Calculated properties

We ran PET-OMat-S (machine-learned potential) on PdAu3In in P3m1 (remark: without LO-TO splitting) and found that its highest optical phonon frequency at Γ is 158 cm⁻¹.
We ran PBEsol on FeMnPdPt in Pmmm and found that its average volume per atom is 13.5 Å³ per atom.
We ran HSE06 on a freestanding sheet of MoS4W and found that its CBM depth below vacuum is 3.83 eV.
When AsBrPbSr in Pmm2 is calculated with PET-MAD-S 1.6+D3(BJ) (machine-learned potential), the enthalpy of formation is -1.01 eV/atom.
We ran AM05 on layered Li2MnO3 in C2/m and found that its calculated smallest direct gap is 1.697 eV. As measured, Li2MnO3 (C2/m) has an optical gap of 2.03 eV (roughly, at an unstated temperature, from the optical absorption edge).
When Al3AsP2 in Imm2 (at the lattice parameters of Ga3P2As) is calculated with PBEsol, the elastic Debye temperature θ_D is 468.5 K.
We ran PET-MAD-S 1.6 (machine-learned potential) on zinc-blende AsGa ((110) plane strained biaxially by +2.4%) and found that its E_strained − E_unstrained is 10.88 meV atom⁻¹ and its average in-plane normal stress (+ tensile, − compressive) is 3.112 GPa.
We ran PBEsol on Hf2Si4TaZr in Pmmm (P = 12 GPa) and found that its N(E) within ~0.2 eV of E_F is 0.487 states/eV per atom.
We ran PBE on Al4P3Sb in Amm2 and found that its m_h* (harmonic average over directions) is 0.265 m_e.
When Cd2SeTe in P-4m2 is calculated with MACE-MPA-0 (machine-learned potential), the lowest zone-centre optic mode frequency (negative when imaginary) is 35.56 cm⁻¹.
When MoSe2Te2Zr in Cm is calculated with PBE+D3(BJ), the calculated E_gap is 0.00 eV.
When inverse perovskite OSnSr3 (-3% [110] uniaxial strain) is calculated with PBE, the lowest zone-centre optic mode frequency (negative when imaginary) is 65.87 cm⁻¹.
We ran PET-OMat-S (machine-learned potential) on Al2NP in P3m1 ((0001) plane strained biaxially by -3%) and found that its average volume per atom is 14.6 Å³ per atom.
We ran PBE on Pt2S8SnTi in C2/m and found that its unit-cell edge length a is 11.87 Å, its unit cell dimension b is 7.211 Å, its unit cell dimension c is 7.235 Å, its density is 5.210 g/cc, its mean nearest-neighbour (NN) spacing is 2.428 Å and its β (conventional cell) is 123.2 deg.
We ran PBE+D3(BJ) on HfPtSe6Sn in P3m1 (at the lattice parameters of HfTiPtSe6) and found that its N(E) within ~0.2 eV of E_F is 0.139 states/eV per atom.
When β-tin Si in I41/amd is calculated with PBE, the N(E) within ~0.2 eV of E_F is 0.366 states/eV per atom and the average Fermi velocity is 12.53 10⁵ m/s.
When LiCO2 in P21/c is calculated with PET-OMat-S+D3(BJ) (machine-learned potential), the average volume per atom is 9.3 Å³ per atom.
When Cd3SSeTe in P3m1 is calculated with PET-OMat-S (machine-learned potential), the enthalpy of formation is -0.55 eV/atom.
We ran PBEsol on Al2Ir in P4/mmm (+0.5% [110] uniaxial strain) and found that its lowest zone-centre optic mode frequency (negative when imaginary) is 188.0 cm⁻¹.
We ran GW (G0W0@PBE) on GeO4Ti in Cmmm (at the lattice parameters of GeSiO4) and found that its calculated E_gap is 3.42 eV.
We ran r²SCAN on CaNbO6PbZr in F-43m and found that its N(E) within ~0.2 eV of E_F is 0.334 states/eV per atom.
We ran SCAN on In3N4Sc in Pm-3m ((001) plane strained biaxially by -3%) and found that its average volume per atom is 11.9 Å³ per atom.
When PbSc2ZrO6 in R32 is calculated with PBEsol, the effective mass of electrons is 0.74 m_e.
When ZrGa2-type Al2Ti (uniaxial [100] strain of +2.4%, laterally clamped) is calculated with MEAM (force field), the lowest zone-centre optic mode frequency (negative when imaginary) is 167.5 cm⁻¹.
We ran PBE+U on Ge2Li2Ni2O7 in Ama2 and found that its enthalpy of formation is -1.86 eV/atom.
We ran PBE on Ag3Au3Cu2 in P-4m2 (remark: doubtful: the k-mesh, or the interpolation on it, may be too coarse) and found that its N(E) within ~0.2 eV of E_F is 0.323 states/eV per atom.
We ran SCAN on FeTe2 in P63/mmc (remark: doubtful: it includes the strain energy of another functional's geometry) and found that its energy difference ΔE with respect to the Pnnm phase is 150.6 meV atom⁻¹.
We ran PBEsol on Al3As2P in P3m1 and found that its enthalpy of formation is -0.48 eV/atom.
When BiNbO6Pb2 in P4/mmm is calculated with MACE-MPA-0 (machine-learned potential), the enthalpy of formation is -1.59 eV/atom.
When InLiTe2 in P3m1 is calculated with LDA, the enthalpy of formation is -0.52 eV/atom.
We ran GW (G0W0@PBE) on Al2PAs in R3m (at 3 GPa) and found that its calculated smallest direct gap is 2.930 eV.
We ran LDA on HfO8TiV2 in Imm2 and found that its net spin moment is 0.17 μB per atom.